Within r2SCAN+rVV10, Cs3VO4 [Imm2] is found to have an average volume per atom of 23.1 A^3/atom.

TlMgCa₂ [Fm3̄m, No. 225] was studied in r²SCAN, where its average volume per atom equals 29.1 A^3/atom.

Ir₃TiB [Pm3̄m, No. 221] was studied in r²SCAN, where its average volume per atom equals 13.6 A^3/atom.

Within r2SCAN+rVV10, Cs3HgBr5 [I4/mcm] is found to have an average volume per atom of 39.0 A^3/atom. Experiment gives Cs3HgBr5 (Pnma) a volume of 40.47 Å³/atom (diffraction).

Within r2SCAN+rVV10, Mo₅VK₂S₆ [Pm, No. 6] is found to have an average volume per atom of 20.4 A^3/atom.

Within r2SCAN+rVV10, Zr₂B₂S [P6̄m2, No. 187] is found to have an average volume per atom of 13.1 A^3/atom.

Within r²SCAN, OsReO6 [Fm-3m] is found to have an average volume per atom of 13.1 A^3/atom.

InPd₅S [P4/mmm, No. 123] was studied in r²SCAN, where its average volume per atom equals 15.8 A^3/atom.

Within r2SCAN+rVV10, Ca₃GeS₄ [R3m, No. 160] is found to have an average volume per atom of 22.7 A^3/atom.

Within r²SCAN, Al₂Tc₃MoB₄ [Amm2, No. 38] is found to have an average volume per atom of 10.4 A^3/atom.

Within r2SCAN+D4, Nb₂CuSe₄ [P3m1, No. 156] is found to have an average volume per atom of 20.4 A^3/atom.

Within r²SCAN, TlAgSe [Pnma] is found to have an average volume per atom of 24.8 A^3/atom. In experiments on TlAgSe (Pnma), the volume is 25.11 Å³/atom (diffraction).

HfGeTe [P4/nmm, No. 129] was studied in r²SCAN, where its average volume per atom equals 21.4 A^3/atom. In experiments on it, the volume is 21.22 Å³/atom (diffraction).

Within HSE, SnSrN₂ [R3̄m, No. 166] is found to have an average volume per atom of 14.2 A^3/atom.

Within r²SCAN, GaIr₅Mg₂B₂ [P4/mbm, No. 127] is found to have an average volume per atom of 12.9 A^3/atom.

Within r²SCAN, CaY3Si8 [P-4m2] is found to have an average volume per atom of 19.7 A^3/atom.